BaAs2P (C2/m); DFT-HSE06; minimum interatomic distance 2.204 Å
CaRhGe3 (I4mm), Cd(Ca), 1 in every 5 substituted; DFT-r2SCAN; lattice parameter along the a axis 4.303 Å; lattice parameter c 10.35 Å; average nearest-neighbor distance at the 17-coordinate dopant site 3.362 Å; volumetric strain based on volume per atom -0.710 %
Hf2TiN2O3 (Amm2), V(O)^{×} (site 1 of 4), 48-atom supercell; PBE0; computed electronic gap between occupied and empty levels 2.354 eV
SrPt2ZnGe, (100)-oriented slab, with a thickness of about 9 Å, orientation given in the ordered crystal's own axes; DFT-PBEsol; lattice parameter along the a axis 4.337 Å; length of lattice vector b 10.41 Å; average nearest-neighbour interatomic distance 2.610 Å; vertical height h between the lowest and highest atoms 6.682 Å
(101) Fe3B2 surface (P4/mbm), 7.5 Å thick; PET-OMat-S (machine-learned potential); surface energy σ 2.79 J/m^2
PtS2 (R-3m), isolated sheet, 2-layer; r²SCAN+D3(BJ); direction-averaged hole mass mh (harmonic mean) 0.896 m0
Y5InGa2 (Fmmm), Hg(In), 1 in every 4 substituted; DFT-r2SCAN; ΔE_sub 0.31 eV
Zr2VCN2 (P3m1), Mo(V), 1 in every 4 substituted; rev-vdW-DF2; electronic density of states near the Fermi level (within about 0.4 eV) 0.439 states/eV per atom
Sc3ZrSn2 (P-4m2), Nb(Zr), 1 in every 4 substituted; DFT-r2SCAN; lattice parameter along the a axis 4.241 Å; lattice parameter c 7.828 Å; average nearest-neighbor distance at the 12-coordinate dopant site 3.116 Å; volumetric strain based on volume per atom -1.158 %
Ca2PtPd3Ga4 (C222), Cd substituting for Ga (site 2 of 3), 1 in 12; DFT-HSE06; ΔE_sub 0.50 eV
LaZnF5 (C2/c), V(La)^{×}, 28-atom supercell, referenced to the pure elements; MACE-MPA-0 (machine-learned potential); formation enthalpy 17.66 eV
Ca2Cu4ZnGe3 (P-4m2); vdW-DF2; electronic density of states near the Fermi level (within about 0.4 eV) 0.414 states/eV per atom
NiTa2O6 (P42/mnm), Ge substituting for Ni, 1 in 4; r²SCAN+rVV10; M_tot per cell 6 μ_B; largest on-site spin moment 1.692 μ_B
Li2B2S5 (Cmcm), Ge substituting for B, 1 in 8; DFT-HSE06; lattice parameter along the a axis 16.07 Å; length of lattice vector b 6.635 Å; lattice parameter c 6.993 Å; average nearest-neighbor distance at the 3-coordinate dopant site 2.243 Å; volumetric strain based on volume per atom 2.826 %
Co2IrPtAl12 (Pm); PET-OMat-S (machine-learned potential); polycrystalline shear modulus in the Voigt-Reuss-Hill approximation 37.33 GPa; Young's modulus E in the Hill approximation 99.42 GPa; highest zone-center phonon frequency of the computed cell 350.0 cm-1; mixing enthalpy with respect to R3m CoPtAl6 and R3m CoIrAl6 5.051 meV per atom; isotropic Poisson ratio (VRH) 0.332; longitudinal wave velocity of the polycrystalline aggregate 5.123 km/s
SbSe2 (P-3m1), isolated sheet, 3-layer; vdW-DF2; computed energy gap 0.00 eV
PdAl2 (Fm-3m), Ti(Al), 1 in every 32 substituted; MS1 (remark: doubtful: it includes the strain energy of another functional's geometry); ΔE_sub 0.86 eV
TaTi5C4Si2 (P-3m1), V(Ta)^{×}, 48-atom supercell; mBEEF; electronic density of states near the Fermi level (within about 0.4 eV) 0.296 states/eV per atom
Mg2Si (P-62m); PET-MAD-S 1.6 (machine-learned potential); ΔHf -0.12 eV/atom; vs measured: Mg2Si (Fm-3m): formation enthalpy -67 kJ/mol
MoSTe, Sb(Mo) (8-fold site) in a sheet, 1 in every 12 substituted; DFT-r2SCAN; lattice parameter along the a axis 3.416 Å; length of lattice vector b 5.912 Å; vertical height h between the lowest and highest atoms 3.705 Å; average nearest-neighbor distance at the 2-coordinate dopant site 2.541 Å; ΔA_atom/A_atom 3.329 %
BeZn4Se3Te2 (Imm2), Al(Zn) (site 2 of 4), 1 in every 12 substituted; DFT-HSE06; ΔE_sub 1.63 eV
Hf7C3 (R-3m), neutral Hf vacancy (site 2 of 4), 30-atom cell, Hf-rich; r²SCAN+SOC (remark: doubtful: it includes the strain energy of another functional's geometry); formation enthalpy 7.64 eV
(100) MgBeSn2As4 surface (I-4), 14.4 Å thick; DFT-r2SCAN; VBM depth below vacuum 4.81 eV
BaSr3Mg2S4Br4 (Amm2); DFT-HSE06; mean bond length at the Sr site for 14-fold coordination 3.534 Å